First-principles data

| compound | space group | system | method | remark | result | experimental value |
|---|---|---|---|---|---|---|
| CuIn2SnO6 | P-6m2 | +1% biaxial strain in the (0001) plane | DFT-r2SCAN | - | strain component in the direction normal to (0001) -1.031 % | - |
| MnCoAlSi | F-43m, no. 216 | - | optB88-vdW | - | mean atomic volume 11.2 Å^3/atom | - |
| Cs3LuI3Br3 | R3m | at 1 GPa | DFT-r2SCAN | - | computed lowest direct band-gap energy E_dir 4.372 eV | - |
| zinc-blende MgSe | F-43m | on the lattice of AgSe | DFT-PBEsol | - | G_H 13.43 GPa; Hill-averaged Young's modulus 37.41 GPa; elastic stiffness constant C11 67.47 GPa; elastic stiffness constant C12 53.80 GPa; elastic stiffness constant C44 21.04 GPa | - |
| Mo2CSi | R-3m, no. 166 | - | DFT-r2SCAN | - | N(E) within ~0.2 eV of E_F 0.695 states/eV per atom; Fermi velocity averaged over the Fermi surface 4.197 10⁵ m/s | - |
| PbS | Fm-3m, no. 225 | using the PbSe cell parameters | GW (G0W0@PBE) | - | computed lowest direct band-gap energy E_dir 1.098 eV | unstrained PbS (rocksalt, Fm-3m): smallest direct gap 0.41 eV (300 K, direct) |
| ordered Si0.5Ge0.5 | Ama2, no. 40 | strained +4.5% in shear between [001] and [010] | GFN1-xTB (tight binding) | - | lowest optical-branch frequency at the BZ center (negative for an imaginary mode) 58.41 cm^-1 | - |
| B2 ScRu | - | under an applied pressure of 12 GPa | WC | - | N(E) within ~0.2 eV of E_F 0.787 states/eV per atom; Fermi velocity averaged over the Fermi surface 5.822 10⁵ m/s | - |
| In3Li5O4 | Pm, no. 6 | - | DFT-PBE | - | hole conductivity effective mass (directional harmonic mean) 0.692 m_0 | - |
| Sn3SSeTe | P3m1, no. 156 | - | SevenNet-l3i5 (machine-learned potential) | - | elastic stiffness constant C44 14.67 GPa; ν (Hill average) 0.325; longitudinal sound velocity v_l (polycrystalline) 3.009 km/s; transverse sound velocity v_t of the polycrystalline aggregate 1.532 km/s; elastic Debye temperature θ_D 167.1 K | - |
| Sr2TiRuO6 | I4/m, no. 87 | - | DFT-PBE | - | formation energy -2.47 eV/atom | - |
| Mo3ReS8 | Pmm2, no. 25 | -3% biaxial strain parallel to (010) | PBE+D3(BJ) | - | d_max from Mo to its first coordination shell 2.417 Å; strain component in the direction normal to (010) 1.339 % | - |
| RuIr2Ni | P3m1 | - | DFT-PBEsol | - | mean atomic volume 13.1 Å^3/atom | - |
| MgCuTe2 | P3m1, no. 156 | - | PET-OMat-S (machine-learned potential) | without LO-TO splitting | highest Γ-point phonon frequency 249 cm^-1 | - |
| orthorhombic perovskite LaYO3 | - | relaxed from Pna2_1 | DFT-r2SCAN | - | formation energy -3.83 eV/atom | - |
| CsAlH4 | Cmc2_1, no. 36 | - | PET-MAD-S 1.6 (machine-learned potential) | - | lowest optical-branch frequency at the BZ center (negative for an imaginary mode) -344.1 cm^-1 | - |
| LuMn6Sn4Ge2 | P6/mmm, no. 191 | - | DFT-PBE | - | mean atomic volume 16.4 Å^3/atom | - |
| Pb2TiNbO6 | P4/mmm, no. 123 | strained +4.5% in shear between [100] and [001] | LAK | - | N(E) within ~0.2 eV of E_F 0.240 states/eV per atom | - |
| YInN2 | P4/nmm, no. 129 | - | DFT-PBE | - | mean atomic volume 14.0 Å^3/atom | - |
| NaCl-type BaSe | - | - | AM05 | - | effective mass of electrons 0.41 m_0 | - |
| W3ZrGeSi7 | I4mm, no. 107 | - | PET-OMAD-S (machine-learned potential) | - | lowest optical-branch frequency at the BZ center (negative for an imaginary mode) 126.7 cm^-1 | - |
| CuGe2ZrO5 | P3m1, no. 156 | - | SevenNet-0 (machine-learned potential) | doubtful: it includes the strain energy of another functional's geometry | formation energy -1.51 eV/atom | - |
| Mn2Sb | P4/nmm, no. 129 | - | DFT-PBEsol | not the ground state | density 8.239 g/cm3; average nearest-neighbour interatomic distance 2.625 Å; unit-cell edge length a 3.866 Å; unit-cell parameter c 6.246 Å; mean first-shell distance at the Mn site 2.669 Å | density 7 g/cm³, a = 4.077, c = 6.545 Å (295 K, powder X-ray diffraction) |
| Au2AgIn | Pmm2, no. 25 | - | PET-OMat-S (machine-learned potential) | - | mean atomic volume 19.1 Å^3/atom | - |